Simulation summary

crystal	space group	experiment	theory	result
orthorhombic Nd2TiO5	-	volume 14.61 Å³/atom (diffraction)	r2SCAN	volume 14.8 Å3/atom
ω-Zr	P6/mmm	density 6.59 g/cm³ (ω); Zr (P63/mmc): cohesive energy 6.14 eV per atom (heat of sublimation)	r2SCAN	mass per unit volume 6.55 g cm⁻³; formation energy ΔE_cp relative to the most competing phases 0 meV atom⁻¹; cohesive energy per atom 5.69 eV/atom; density of states at the Fermi level 0.87 per eV per atom
KMnCrBr6	Pc	-	r²SCAN+U	largest atom-resolved magnetic moment 4.53 μ_B; saturation magnetisation μ_0M_s 0.36 T; energetic preference for ferromagnetism over the lowest-lying alternative ordering 16 meV per magnetic atom
KCoO2	I-42d	-	r²SCAN+U	largest atom-resolved magnetic moment 2.73 μ_B; saturation magnetisation μ_0M_s 0.00 T; energetic preference for ferromagnetism over the lowest-lying alternative ordering -227.9 meV per magnetic atom
BaTeO3	P21/m	-	r2SCAN	mass per unit volume 5.54 g cm⁻³; formation energy ΔE_cp relative to the most competing phases -27 meV atom⁻¹; cohesive energy per atom 4.66 eV/atom
Cs2TiS4	C2221	-	HSE06	calculated direct band gap 2.16 eV
Y3BiO4Br4	P4mm	-	r2SCAN	mass per unit volume 5.59 g cm⁻³; formation energy ΔE_cp relative to the most competing phases 5 meV atom⁻¹; cohesive energy per atom 5.34 eV/atom
Li2CuO2	P2_1/c	Li2CuO2 (Immm): volume 9.85 Å³/atom (diffraction)	r²SCAN+rVV10	volume 8.5 Å3/atom
KTlF4	I4_1/a	-	PBE	volume 17.5 Å3/atom
HgNO3	P2_1/c	-	r²SCAN+rVV10	heat of formation -0.38 eV/atom
HfTaGe	P4/nmm	-	PBE	heat of formation -0.55 eV/atom
LiTi4Ga5	P4/m	-	r2SCAN	heat of formation -0.48 eV/atom